First-principles data

Formula & Space group & System & experiment & Theory & Remark & Result \\
\hline
RbNaCdF6 & P312 & - & - & HSE & doubtful: a missing or small moment may come from starting with too little spin, or none & lowest ω_opt(Γ) (< 0 if imaginary) -364.2 cm-1 \\
CaAuAgGe2 & I-4m2 & on the lattice of CaAuCuGe2 & - & r²SCAN & - & nearest-neighbor distance averaged over all atoms 2.607 Å; average Ag-site bond length (4 nearest neighbors) 2.567 Å \\
AsVO₄ & I4₁/amd & - & - & GGA-PBEsol & without LO-TO splitting & highest optical phonon frequency at Γ 863 cm-1 \\
LaCuSn & P63mc & - & - & HSE & doubtful & density of states within about 0.2 eV of the Fermi energy 0.176 states/eV per atom; shear modulus (VRH average) 45.83 GPa; VRH-averaged elastic modulus E 112.3 GPa; C11 147.9 GPa; C12 43.27 GPa; C13 41.53 GPa \\
ordered In₀.₅Al₀.₅Sb₀.₂₅As₀.₇₅ & Cm & - & - & r²SCAN & - & formation energy from the elements -0.4 eV per atom \\
Fr₂Tl₃InCl₆ & Amm2 & - & - & PET-MAD-S 1.6 (machine-learned potential) & - & V/N 37 Å3/atom \\
ScPdP & F4̄3m & on the lattice of ScPdAs & - & MS2 & - & calculated direct band gap 0.843 eV \\
KBe₂BO₃F₂ & R32 & -2.25% biaxial strain in the (10-10) plane, other dimensions held & unstrained KBe2BO3F2 (R32): optical gap 9.7 eV (7 K, lowest) & MN12-SX & - & calculated band-gap energy 7.9 eV \\
ordered PbS₀.₂₅Se₀.₅Te₀.₂₅ & P2/m & - & - & DFT-LDA & without LO-TO splitting & highest optical phonon frequency at Γ 168 cm-1 \\
NbNiPt & C2/c & +3% biaxial strain in the (001) plane & - & HSEsol & - & calculated band-gap energy 0.0 eV \\
Pd₂Au₈InSn & P1̄ & - & - & GGA-PBEsol & - & V/N 17 Å3/atom \\
ordered PbS₀.₅Se₀.₂₅Te₀.₂₅ & C2/m & - & - & HSE & doubtful: it includes the strain energy of another functional's geometry & formation energy from the elements -0.5 eV per atom \\